Simulation summary

- ordered Ga$_{0.4}$Al$_{0.6}$N [C2/m]: r2SCAN lattice constant a 9.199 Å, lattice constant b 4.108 Å, lattice constant c 6.501 Å
- Ir$_{3}$In$_{7}$ [Im$\bar{3}$m], Ir$_{In}$[0] center (7-fold site), 40 atoms/cell: r2SCAN (remark: doubtful: the moment doesn't fit the electron count, so bands are partly filled on this k-mesh) net spin moment of the cell 1.25 μB, largest spin moment on one atom 0.476 μB
- HfNb$_{3}$C$_{2}$N$_{2}$ [Cm], V$_{C}$[0] center (next to 2 Hf and 4 Nb), 32 atoms/cell: PBEsol density of states within about 0.4 eV of the Fermi level 0.397 states/eV per atom
- L12 AuCu$_{3}$ (311) surface, 4.5 Å thick film: vdW-DF3-opt2 work function 5.01 eV
- AlB$_{3}$N$_{3}$As [Pm]: PBEsol density of states within about 0.4 eV of the Fermi level 0.158 states/eV per atom
- Ti3TaW4 [Cmm2]: PET-OMAD-S (machine-learned potential) volume 15.9 Å³ per atom
- Ti$_{3}$Mn$_{8}$Ga [P3m1], Mg$_{Ti}$ center (next to 12 Mn and 4 Ti), substitution level 1/9: r2SCAN+rVV10+SOC substitution energy 1.54 eV
- gamma titanium aluminide, Ag$_{Al}$ center, substitution level 1/16: r2SCAN substitution energy 1.07 eV
- TiCoAl$_{2}$ [R3m]: r2SCAN lattice constant a 2.851 Å, lattice constant c 24.86 Å, density 4.575 g/cm³, mean distance to the nearest neighbour 2.541 Å, shortest distance between two atoms 2.414 Å
- ordered Ir$_{2}$RhCoAl$_{3.5}$Ga$_{0.5}$ [R$\bar{3}$m], distant dopant pair: r2SCAN+SOC (remark: doubtful) density of states within about 0.4 eV of the Fermi level 0.370 states/eV per atom
- LiCu2Si [Fm-3m]: WC density of states within about 0.2 eV of the Fermi level 0.223 states/eV per atom, mean Fermi velocity 10.73 10⁵ m/s
- MnTe$_{2}$S$_{6}$ [C2/m], V$_{Te}$[0] center, 27 atoms/cell: r2SCAN+rVV10 mean outward shift of the defect site's first shell of neighbours 0.001 Å, largest shift of a host atom 0.805 Å
- UPdCu$_{4}$ [F$\bar{4}$3m], V$_{U}$[0] center, 24 atoms/cell: r2SCAN (remark: doubtful: the moment doesn't fit the electron count, so bands are partly filled on this k-mesh) net spin moment of the cell 8.146 μB, largest spin moment on one atom 2.164 μB
- TaPt$_{9}$Cu$_{2}$ [P4/mmm], Ta$_{Cu}$[0] center, 24-atom simulation cell, with respect to the elemental phases: SOGGA (remark: doubtful: it includes the strain energy of another functional's geometry) formation energy -3.16 eV
- La$_{3}$Ti$_{2}$N$_{6}$, (101)-oriented slab, thickness: approx. 8 Å, indexing: ordered cell: HSE06 calculated band gap 0.00 eV
- FeOCl-type zirconium nitride chloride: evGW0@PBEsol calculated smallest direct gap 3.129 eV; vs experiment: ZrNCl (R-3m): smallest direct gap 3.4 eV (at an unstated temperature, by optical absorption)
- FeAg$_{3}$F$_{7}$ [Cmmm], Br$_{F}$ center (2-fold site), 14.3% Br-doped: AM05 (remark: not the ground state) density of states within about 0.4 eV of the Fermi level 0.621 states/eV per atom, spin polarisation near the Fermi level 11.64 %, net spin moment of the cell 4.059 μB, largest spin moment on one atom 3.623 μB
- W$_{2}$MoReS$_{8}$ [Imm2], Mo$_{W}$[0] center, 24 atoms/cell: GFN1-xTB (tight binding) (remark: doubtful: it relaxed to a cell whose proportions differ from the given one's by over 8%) density of states within about 0.4 eV of the Fermi level 0.220 states/eV per atom
- Sc$_{2}$PdZn$_{5}$ [P2$_{1}$/m], Y$_{Sc}$ center (10-fold site), substitution level 1/8: r2SCAN density of states within about 0.4 eV of the Fermi level 0.434 states/eV per atom
- TiVFeCo [F$\bar{4}$3m]: LDA density of states within about 0.4 eV of the Fermi level 1.317 states/eV per atom, spin polarisation near the Fermi level 24.39 %, largest spin moment on one atom 0.909 μB
- scheelite-type barium molybdate, Ge$_{O}$ center, substitution level 1/16: HSE06 substitution energy 6.95 eV
- In$_{2}$Ga$_{5}$Sb$_{7}$ [P1], Te$_{Sb}$ center (site 5 of 7), substitution level 1/14: r2SCAN (remark: doubtful) substitution energy 0.29 eV
- Pd$_{3}$In [Pm$\bar{3}$m], Au$_{In}$ center, substitution level 1/8: LDA (remark: doubtful: it includes the strain energy of another functional's geometry) substitution energy 1.74 eV
- barium bismuth oxyborate (BaBiBO$_{4}$) [C2/m], (001) facet, 12.8 Å thick film: HSE03 electron affinity 1.34 eV